Computed values

* Sr<sub>2</sub>Hg<sub>4</sub>CdTl in R-3m, no. 166: PET-OMAD-S (machine-learned potential) (remark: without LO-TO splitting) highest zone-center phonon frequency 123 cm-1
* Mo<sub>6</sub>PtAl in Pm-3, no. 200: DFT (PBEsol) (remark: without LO-TO splitting) highest zone-center phonon frequency 337 cm-1
* ordered Cd<sub>0.5</sub>Zn<sub>0.5</sub>O in P3m1, no. 156, under biaxial strain of -1.2% in the (0001) plane: DFT (PBE) (remark: without LO-TO splitting) highest zone-center phonon frequency 530 cm-1
* ordered In<sub>0.75</sub>Ga<sub>0.25</sub>P<sub>0.25</sub>Sb<sub>0.75</sub> in Pmm2, no. 25: DFT (PBEsol) (remark: without LO-TO splitting) highest zone-center phonon frequency 278 cm-1
* Mg<sub>2</sub>Sn<sub>2</sub>GeO<sub>8</sub> in C2/m, no. 12: rigid-ion Morse (force field) (remark: without LO-TO splitting) highest zone-center phonon frequency 811 cm-1
* hexagonal germanium dioxide: DFT (PBEsol) (remark: without LO-TO splitting) highest zone-center phonon frequency 903 cm-1; vs observed: highest zone-centre phonon 960 cm⁻¹ (Raman)
* WRu3O8 in R-3: MACE-MPA-0 (machine-learned potential) (remark: without LO-TO splitting) highest zone-center phonon frequency 600 cm-1
* AgS<sub>3</sub> in Im-3m, no. 229: DFT (PBE) (remark: without LO-TO splitting) highest zone-center phonon frequency 283 cm-1
* SnSi3 in P-4m2, +0.75% uniaxial strain along [110]: PET-OMat-S (machine-learned potential) (remark: without LO-TO splitting) highest zone-center phonon frequency 444 cm-1
* ScSbSeTe<sub>2</sub>, freestanding sheet, isotropic in-plane strain of +2%: SevenNet-0 (machine-learned potential) (remark: without LO-TO splitting) highest zone-center phonon frequency 197 cm-1
* HfS<sub>2</sub> (hafnium disulfide), freestanding sheet, uniaxial strain ε<sub>yy</sub> = +1.5%, y in-plane and ⊥ shortest lattice vector: DFT (PBEsol) (remark: without LO-TO splitting) highest zone-center phonon frequency 321 cm-1
* L12 LiAl<sub>3</sub>: PBEsol+D3(BJ) (remark: without LO-TO splitting) highest zone-center phonon frequency 394 cm-1
* AuCuSnIn in P3m1, no. 156: PET-MAD-S 1.6 (machine-learned potential) (remark: without LO-TO splitting) highest zone-center phonon frequency 200 cm-1
* Sr<sub>2</sub>ZrPbO<sub>6</sub> in P4mm, no. 99: SevenNet-0 (machine-learned potential) (remark: without LO-TO splitting) highest zone-center phonon frequency 702 cm-1
* Cr<sub>2</sub>CoPb in Fm-3m, no. 225: SevenNet-l3i5 (machine-learned potential) (remark: without LO-TO splitting) highest zone-center phonon frequency 214 cm-1
* ordered InTe<sub>0.5</sub>Se<sub>0.5</sub>, freestanding sheet, isotropic in-plane strain of -2%: PET-OMat-S (machine-learned potential) (remark: without LO-TO splitting) highest zone-center phonon frequency 208 cm-1
* ordered Mg<sub>0.25</sub>Cd<sub>0.25</sub>Zn<sub>0.5</sub>O in P-42m, no. 111: SevenNet-0 (machine-learned potential) (remark: without LO-TO splitting) highest zone-center phonon frequency 493 cm-1
* ordered Ga<sub>0.5</sub>Al<sub>0.5</sub>N in P3m1, no. 156: DFT-LDA (remark: without LO-TO splitting) highest zone-center phonon frequency 716 cm-1
* BiRhO<sub>2</sub>S in P4mm, no. 99: MACE-MPA-0 (machine-learned potential) (remark: without LO-TO splitting) highest zone-center phonon frequency 418 cm-1
* Ag<sub>3</sub>In in Pm-3m, no. 221, in the unit cell of Cd<sub>3</sub>In: DFT-LDA (remark: without LO-TO splitting) highest zone-center phonon frequency 99 cm-1
* RbZn2AsSe in I-4m2: DFT (PBE) (remark: without LO-TO splitting) highest zone-center phonon frequency 207 cm-1
* ordered Mg<sub>0.5</sub>Zn<sub>0.5</sub>O in R3m, no. 160: DFT (PBEsol) (remark: without LO-TO splitting) highest zone-center phonon frequency 542 cm-1
* VSi2C3 in P3m1: SevenNet-l3i5 (machine-learned potential) (remark: without LO-TO splitting) highest zone-center phonon frequency 857 cm-1
* rock-salt zirconium carbide in Fm-3m, no. 225: DFT (PBEsol) (remark: without LO-TO splitting) highest zone-center phonon frequency 442 cm-1; vs observed: zone-centre TO phonon 13 THz, or 434 cm⁻¹ (zone-centre optical mode, TO and LO not distinguished)